First-principles data

Within PET-OMat-S (machine-learned potential), CdHgSeTe (space group P3m1) (+2.25% shear strain between [0001] and [11-20]) is found to have an E_strain of 0.589 meV/atom and a shear stress τ of 0.252 GPa.

Within DFT (PBEsol), Cu (copper) (biaxially strained by +2% in the (001) plane, cell otherwise fixed) (remark: doubtful) is found to have an E_strain of 5.898 meV/atom and an average in-plane stress (tensile positive) of 6.605 GPa.

InTaO4 (indium orthotantalate) (space group Cmmm, No. 65) was studied in GW (G0W0 from PBE), where its calculated minimum direct band gap equals 3.807 eV.

Within rigid-ion Morse (force field), CoO6Zn5 (space group P3m1, No. 156) ((0001) in-plane biaxial strain of +1%) is found to have a volume per atom of 11.7 Å^3/atom.

Within WC, AsBaNiO6Sr (space group F-43m, No. 216) (remark: doubtful) is found to have a mean density of states in a window of roughly ±0.2 eV centred on EF of 0.341 states/eV per atom.

CoNi2Si6 (space group I4/mmm, No. 139) was studied in DFT (PBEsol), where its mean density of states in a window of roughly ±0.2 eV centred on EF equals 0.151 states/eV per atom.

Within GW (G0W0 from PBE), AlBN2 (space group Pmma, No. 51) (at a pressure of 4.5 GPa) is found to have a calculated energy gap of 3.44 eV.

Within DFT (PBEsol), O6Sr2TiZr (space group Fm-3m, No. 225) is found to have a calculated density of 5.288 g cm⁻³, a mean nearest-neighbour (NN) spacing of 2.138 Å, a unit-cell parameter a of 8.018 Å and a minimum nearest-neighbour distance for Ti of 1.950 Å.

SnBr2 (tin dibromide) (space group Pnma, No. 62) (biaxially strained by -3.6% in the (001) plane, cell otherwise fixed) was studied in rev-vdW-DF2, where its hole effective mass mh* harmonically averaged over directions equals 1.395 mₑ, its E_strain equals 11.78 meV/atom and its average in-plane stress (tensile positive) equals -1.759 GPa.

Within SevenNet-0 (machine-learned potential), AlInZn (space group P4mm, No. 99) (remark: doubtful: it relaxed to a cell whose proportions differ from the given one's by over 8%) is found to have a volume per atom of 20.8 Å^3/atom.

Within DFT (PBE), HfO6Pb2Zr (space group Fm-3m, No. 225) is found to have a CBM effective mass of 0.27 mₑ.

GeMg2O6Sn (space group Cc, No. 9) ((100) in-plane biaxial strain of +1%) was studied in AM05, where its hole effective mass mh* harmonically averaged over directions equals 5.091 mₑ.

monoclinic lithium metaborate was studied in PW91, where its calculated energy gap equals 5.43 eV. In experiments on it, the optical gap is 7.56 eV (vacuum-UV transmission cutoff).

La3ScO6 (space group Cm) (on the lattice of La3YO6) was studied in DFT (PBE), where its CBM effective mass equals 1.94 mₑ.

CrMoS2Si2 (space group P2/m, No. 10) was studied in DFT-LDA (remark: not the ground state), where its net magnetic moment μ equals 0.11 μB/atom.

Within DFT (PBEsol), BaO6PbTi2 (space group Pm, No. 6) is found to have a hole effective mass mh* harmonically averaged over directions of 0.601 mₑ.

Within LAK, CGe4Si4Sn (space group R3m, No. 160) (at a pressure of 6 GPa) (remark: doubtful) is found to have a mean density of states in a window of roughly ±0.2 eV centred on EF of 0.053 states/eV per atom.

CN4Zr5 (space group R-3m, No. 166) (at a pressure of 6 GPa) was studied in PET-OMat-S (machine-learned potential), where its volume per atom equals 12.0 Å^3/atom.

Al6As7Ga (space group R3m, No. 160) was studied in DFT (PBEsol) (remark: doubtful: it includes the strain energy of another functional's geometry), where its enthalpy of formation equals -0.38 eV/atom.

Within MACE-MPA-0 (machine-learned potential), rock-salt HfC (space group Fm-3m) (+3% biaxial strain in the (110) plane, other dimensions held) is found to have a lowest Γ-point phonon frequency excluding acoustic modes (imaginary reported as negative) of 294.9 cm^-1.

Pb2Pd (space group I4/mcm, No. 140) was studied in DFT (PBEsol), where its mean density of states in a window of roughly ±0.2 eV centred on EF equals 0.508 states/eV per atom.

Hg3SeTe2 (space group P-3m1, No. 164) was studied in AM05, where its volume per atom equals 25.1 Å^3/atom.

Al2InP3 (space group P3m1, No. 156) (sheared by +1.2% between the [0001] and [1-100] axes) was studied in DFT (PBE), where its mean nearest-neighbour (NN) spacing equals 2.408 Å, its minimum first-shell coordination distance d_min of In equals 2.506 Å and its maximum first-shell In–neighbour separation r_max equals 2.571 Å.

Within DFT-LDA, rock-salt scandium(III) nitride (space group Fm-3m, No. 225) is found to have a bulk elastic modulus of 231 GPa. In experiments on it, the bulk modulus is 221 GPa (powder, synchrotron XRD in a diamond anvil cell to 53.9 GPa).

YScAlN3 (space group P3m1) (+2.4% uniaxial strain along [1-100]) was studied in PET-OMAD-S (machine-learned potential) (remark: without LO-TO splitting), where its highest Γ-point phonon frequency equals 671 cm^-1.

Ge2N4Si (space group P2_1/m, No. 11) was studied in SevenNet-l3i5 (machine-learned potential), where its volume per atom equals 12.0 Å^3/atom.

Within DFT (PBE), Ni9TiV2 (space group R-3m, No. 166) is found to have a calculated lowest unoccupied minus highest occupied band energy on the Brillouin-zone sampling grid (can exceed the band gap, 0 if smaller than 0.1 eV) of 0.00 eV.

ordered Sc0.8In0.2N (space group I4/m, No. 87) was studied in DFT (PBEsol), where its calculated minimum direct band gap equals 1.445 eV.

Within DFT (PBE), GeO6SiSn (space group P2, No. 3) is found to have a volume per atom of 17.8 Å^3/atom.

BiNbC2 (space group P63mc) (at 1 GPa) was studied in PBE+D3(BJ), where its volume per atom equals 18.1 Å^3/atom.

Within vdW-DF, HfSi4Ti2Zr (space group Pm, No. 6) ((010) in-plane biaxial strain of +3%) is found to have a calculated energy gap of 0.00 eV.

Co6Mn3SbZn2 (space group P-3m1, No. 164) was studied in PET-OMat-S (machine-learned potential) (remark: without LO-TO splitting), where its highest Γ-point phonon frequency equals 266 cm^-1.